Au substituting for Cu in stannite Cu2CdGeSe4 (I-42m) (12.5% Au) was studied in HSE06, where its calculated maximum gap around the Fermi energy equals 0.800 eV and its calculated energy separation between the highest filled and lowest empty states equals 0.800 eV. When undoped Cu2CdGeSe4 (I-42m) is measured, the band gap is 1.29 eV (300 K).
Within r2SCAN, AuMgBa (#129) is found to have a unit-cell edge length a of 4.463 Å, a lattice parameter c of 9.254 Å, a theoretical density of 6.462 g/cm3, an average distance from each atom to its closest neighbor of 3.009 Å and a minimum distance between any two atoms of 2.798 Å.
Within rev-vdW-DF2, SrIr2In2 (Fmmm) is found to have a mean atomic volume of 22.6 Å^3/atom.
Within HISS, CuMgCa (#14) is found to have a DOS near E_F (about ±0.4 eV) of 0.455 states/eV per atom.
Within r2SCAN, Co2La2Mg (#71) is found to have a DOS near E_F (about ±0.2 eV) of 0.633 states/eV per atom.
Ga2Ni2Sr (#70) was studied in PBEsol, where its DOS near E_F (about ±0.2 eV) equals 0.590 states/eV per atom.
The (110) surface of TiMo8 (I4/mmm) (13.3 Å film) was studied in vdW-DF3-opt1 (remark: doubtful), where its DOS near E_F (about ±0.2 eV) equals 0.812 states/eV per atom.
Within r²SCAN+D3(BJ)+SOC, Pd2Te3 (#148) is found to have a DOS near E_F (about ±0.2 eV) of 0.549 states/eV per atom.
Within HSE06, the (010) face of Al5CuRh6 (#65) (6.3 Å thick film) is found to have a DOS near E_F (about ±0.2 eV) of 0.262 states/eV per atom.
Within PBEsol, a neutral In-on-Au antisite (next to 5 In and 3 Sb) in Au4In4Bi3Sb (Cm) (36-atom cell) is found to have a DOS near E_F (about ±0.4 eV) of 0.403 states/eV per atom.
The (10-10) surface of Sc4IrCu2Al (R-3m) (5.3 Å film) was studied in r2SCAN, where its DOS near E_F (about ±0.2 eV) equals 0.820 states/eV per atom.
Substitutional Pb on the Nb site in lithium niobite (NbLiO2) (1/8 substitution) was studied in r²SCAN+rVV10 (remark: doubtful: the moment doesn't fit the electron count, so bands are partly filled on this k-mesh), where its cell spin magnetic moment equals 0.875 μB and its maximum spin magnetic moment on a single atom equals 0.104 μB.
The (001) face of Al2CoRu2 (#139) (21.1 Å thick film) was studied in r2SCAN, where its work function equals 3.27 eV.
Tl6AsPO8 (#143) was studied in HSE06, where its mean atomic volume equals 22.5 Å^3/atom.
Substitutional Zn on the Ag site (next to 8 Ag and 4 Au) in Ag2Au (#70) (1/16 substitution) was studied in r²SCAN+SOC (remark: doubtful: it includes the strain energy of another functional's geometry), where its substitution energy E_sub equals -0.20 eV.
Within HSE06, the (010) face of Pb2Cs2STe2 (#12) (10.5 Å thick film) is found to have a calculated energy band gap of 1.78 eV.
Within HSE06, a neutral vacancy on the Pt sublattice in ZnNiPtHf (#216) (32-atom supercell, referenced to the pure elements) (remark: doubtful: it includes the strain energy of another functional's geometry) is found to have a formation energy of 2.38 eV.
Bi substituting for Ca in a sheet of CaMgSbI (1 in 8) was studied in HSE06 (remark: doubtful), where its work function equals 4.32 eV.
A neutral vacancy on the Zr sublattice in Zr3ScN (#221) (35-atom supercell) was studied in HSE06, where its DOS near E_F (about ±0.4 eV) equals 0.700 states/eV per atom.
Within PBEsol, CeTeCl (#129) is found to have a unit-cell edge length a of 4.399 Å, a lattice parameter c of 8.133 Å, a theoretical density of 6.396 g/cm3, an average distance from each atom to its closest neighbor of 3.037 Å and a mean nearest-neighbour (NN) distance of tellurium for a coordination number of 13 of 3.563 Å.
Within r2SCAN, substitutional Li on the Ni site in In3Ni2 (#164) (1/12 substitution) is found to have a DOS near E_F (about ±0.4 eV) of 0.327 states/eV per atom.
Substitutional Al on the Zn site in B2 ZnSc (1/16 substitution) was studied in HISS, where its DOS near E_F (about ±0.4 eV) equals 0.491 states/eV per atom.
The (11-20) surface of Be2Zn3Se5 (R3m) (7.7 Å film) was studied in r2SCAN, where its valence band maximum below the vacuum level equals 6.10 eV.
Within PBEsol, P substituting for Ge in GeSi12C (R3m) (1 in 4) is found to have a DOS near E_F (about ±0.4 eV) of 0.123 states/eV per atom.